At the GGA-PBEsol level, Cd3Ge5Se2Te6 (Cm, monoclinic) shows a cell volume per atom of 25 Å³ per atom. At the rVV10 level, C4H5N3O5 (P-1, triclinic) (at 3 GPa) shows a cell volume per atom of 8 Å³ per atom. In experiments on C4H5N3O5 (P-1) at ambient pressure, the volume is 9.84 Å³/atom (170 K, diffraction). According to r2SCAN+D3(BJ), C4H8N2O2Se (P-1, triclinic) has a cell volume per atom of 10 Å³ per atom. According to vdW-DF2, Ag8Ga (I4/mmm, tetragonal) has a cell volume per atom of 20 Å³ per atom. At the MACE-MPA-0 (machine-learned potential) level, MnZnGa4O8 (F-43m, cubic) ((111) in-plane biaxial strain of -2%) shows a cell volume per atom of 11 Å³ per atom. According to r²SCAN, In5SbAlN7 (R3m, rhombohedral) has a cell volume per atom of 12 Å³ per atom. At the r²SCAN level, InGa4N5 (Cm, monoclinic) shows a cell volume per atom of 12 Å³ per atom. According to PET-OMat-S (machine-learned potential), EuPt5 (P6/mmm, hexagonal) has a cell volume per atom of 19 Å³ per atom. According to MS0, Fe3Ni (Cmmm, orthorhombic) has a cell volume per atom of 11 Å³ per atom. According to GGA-PBEsol, LuAlSi2 (P-3m1) has a cell volume per atom of 18 Å³ per atom. At the r2SCAN+rVV10 level, tetragonal Cr2B ((001) in-plane biaxial strain of +2%) shows a cell volume per atom of 9 Å³ per atom. As measured, unstrained Cr2B (I4/mcm) has a volume of 9.67 Å³/atom (diffraction). At the WC level, alpha-cristobalite-like CO2 shows a cell volume per atom of 8 Å³ per atom. Experimentally, CO2 (Pa-3) has a volume of 14.82 Å³/atom (150 K, diffraction). According to optPBE-vdW, Tl2Se (P-3m1, trigonal) has a cell volume per atom of 35 Å³ per atom. According to bond-order (force field), wurtzite ZnTe (P6_3mc, hexagonal) ((10-10) in-plane biaxial strain of -0.8%) has a cell volume per atom of 27 Å³ per atom. In the lab, unstrained ZnTe (P63mc) shows a volume of 27.59 Å³/atom (diffraction). At the Tersoff (force field) level, GeSi5 (P2/c, monoclinic) ((001) in-plane biaxial strain of +3%) shows a cell volume per atom of 21 Å³ per atom. According to optPBE-vdW, ZnAlPSe (R3m, rhombohedral) has a cell volume per atom of 22 Å³ per atom.